DFT results

formula & symmetry & case & method & remark & result & experiment \\
\hline
Al₃Ni & Cmmm, #65 & - & r2SCAN+rVV10 & - & electronic DOS in a window of about ±0.4 eV centered on the Fermi energy 0.393 states/eV per atom & - \\
BiSbTe₃ & R3m, #160 & sheet, 2 layers & r2SCAN+rVV10 & - & computed band gap Eg 0.61 eV & - \\
wurtzite ZnTe & P63mc & Mg substituting for Zn, under +0.8% of biaxial strain in the (0001) plane, 1 in 18 & PBE & - & unit-cell parameter a 4.395 Å; c 7.174 Å; doped-site bond distance d_avg, averaged over the 4 nearest neighbours 2.789 Å; ΔV/V (per-atom volumes) 0.436 % & - \\
RbLiS & P4/nmm & (100) surface, 8.7 Å film & PBEsol & - & ionization energy 3.73 eV & - \\
InGaAs2 & Pmn21 & - & HSE06 & - & computed smallest valence-to-conduction band gap at the same k-point 0.674 eV & Ga0.5In0.5As (alloy, F-43m): band gap = 0.81 eV \\
SnTiSr₂O₆ & I4/m, #87 & (100) face, 11.3 Å film & PBEsol & - & E_vac − E_CBM 3.80 eV & - \\
θ-Al₂O₃ & C2/m, #12 & (110) face, 8.5 Å film & PBEsol & - & surface energy γ 2.02 J/m² & Al2O3 (phase not stated): mean surface energy = 0.905 J/m² (face) \\
ordered InTe₀.₅Se₀.₅ & R3m, #160 & - & LDA & - & lowest zone-center optical phonon frequency (negative if imaginary) 36.36 1/cm & - \\
marcasite-type RuSb₂ & Pnnm, #58 & (010) face, 16.7 Å film & HSEsol & doubtful: the step to a band edge, which was taken from another method's bands, may not hold here & computed smallest valence-to-conduction band gap at the same k-point 0.727 eV & bulk RuSb2 (orthorhombic marcasite-type, Pnnm): smallest direct gap = 0.79 eV (single crystal, along c, infrared reflectivity) \\
NiAs-type NiBi & - & - & PET-OMat-S (machine-learned potential) & - & mean atomic volume 19.6 A^3/atom & - \\
3R-WS₂ & - & sheet, 1 layer & PBE0 & - & ionization energy 6.37 eV & WS2 (R3m): ionisation energy = 5.74 eV (film, 1 layer) \\
Li2MgBi & P4/mmm & Sb substituting for Bi, 1 in 8 & r2SCAN & doubtful & electronic DOS in a window of about ±0.4 eV centered on the Fermi energy 0.216 states/eV per atom & - \\
CSi7 & Amm2 & - & PBE & - & unit-cell parameter a 3.663 Å; lattice parameter b 7.394 Å; c 10.44 Å & - \\
ordered GaP₀.₅As₀.₅ & P3m1, #156 & neutral As self-interstitial (Asᵢ), 36-atom cell & HSE03 & doubtful & net spin magnetic moment per cell 1 μB & - \\
Zn₄SO₃ & P3m1, #156 & - & MACE-MPA-0 (machine-learned potential) & - & mean atomic volume 14.1 A^3/atom & - \\
YTeF & P4/nmm, #129 & (100) face, 8.1 Å film & PBE & - & E_vac − E_CBM 3.58 eV & - \\
GaBNP & R3m, #160 & - & PBE+D4 & doubtful: it includes the strain energy of another functional's geometry & heat of formation -0.50 eV atom⁻¹ & - \\
GaP & - & (110) face, 3.9 Å film & LDA & - & surface energy γ 0.81 J/m² & surface energy = 1.9 J/m² (zinc-blende, (110) face) \\
orthorhombic NiGe & Pnma, #62 & (010) face, 3.4 Å film & PBE & doubtful: it includes the strain energy of another functional's geometry & surface energy γ 1.09 J/m² & - \\
NiPtLaSi₂ & I4mm, #107 & (100) face, 4.2 Å film & PET-OMat-S (machine-learned potential) & - & surface energy γ 1.25 J/m² & - \\
B₁₂AsP & R3m, #160 & neutral As antisite on the P site (As_P), 56-atom cell, from the pure elements & PBEsol & - & ΔEf 0.86 eV & - \\
Sn₃SSe₅ & P31m, #157 & sheet, 1 layer & LDA & - & cleavage energy Ecl 0.30 J/m² & - \\
hcp Co & P63/mmc & (0001) surface, 17.8 Å film & PBE & - & computed band gap Eg 0.00 eV & bulk Co (P63/mmc): band gap = 0 eV (a metal, no gap) \\
B₃NP₂ & Imm2, #44 & (100) face, 6.0 Å film & SCAN & - & ionization energy 5.81 eV & - \\